Compound & Space group & System & Method & Remark & Maximum zone-center phonon frequency (no LO-TO splitting) [cm^-1] & measured \\
\hline
CaAgP & No. 194 & - & DFT (PBEsol) & without LO-TO splitting & 275 & - \\
D022 NbPd$_{3}$ & - & +1.8% [110]/[001] shear strain & PET-MAD-S 1.6 (machine-learned potential) & without LO-TO splitting & 205 & - \\
InSe & C2/m & - & rVV10 & without LO-TO splitting & 214 & InSe (gamma (layered), R3m): highest zone-centre phonon 227 cm⁻¹ (Raman) \\
antiperovskite Ca$_{3}$SnO & - & +2.25% equibiaxial strain in (110) & HSE06 hybrid DFT & without LO-TO splitting & 282 & - \\
BeHg$_{4}$Se$_{5}$ & No. 82 & - & N12 & without LO-TO splitting & 471 & - \\
Ni$_{2}$Cl$_{5}$F$_{3}$ & No. 8 & using the Pd$_{2}$Cl$_{5}$F$_{3}$ cell parameters & MACE-MPA-0 (machine-learned potential) & without LO-TO splitting & 545 & - \\
In2Ga3As4Sb & R3m & - & PET-OMAD-S (machine-learned potential) & without LO-TO splitting & 249 & - \\
InScCu2O2Te2 & P4mm & at 10 GPa & DFT (PBEsol) & without LO-TO splitting & 547 & - \\
AgAlSiS$_{4}$ & No. 82 & -0.5% equibiaxial strain in (001) & r2SCAN+D4 & without LO-TO splitting & 528 & - \\
Pd4Se & P-421c & - & DFT (PBEsol) & without LO-TO splitting & 230 & - \\
AlIn$_{3}$P$_{2}$AsSb & No. 1 & uniaxial strain ε = +2% along [010] & DFT (PBEsol) & without LO-TO splitting & 400 & - \\
Sb$_{3}$Ga$_{2}$PAs$_{4}$ & No. 44 & - & PET-OMat-S (machine-learned potential) & without LO-TO splitting & 294 & - \\
Ge$_{2}$Si & No. 119 & - & r2SCAN meta-GGA & without LO-TO splitting & 407 & - \\
BaSrSe2O6 & R-3 & - & HISS & without LO-TO splitting & 865 & - \\
HfPd$_{2}$ & No. 139 & - & DFT (PBEsol) & without LO-TO splitting & 191 & - \\
K$_{2}$PtSe$_{2}$ & No. 36 & using the K$_{2}$PtS$_{2}$ cell parameters & r2SCAN meta-GGA & without LO-TO splitting & 241 & - \\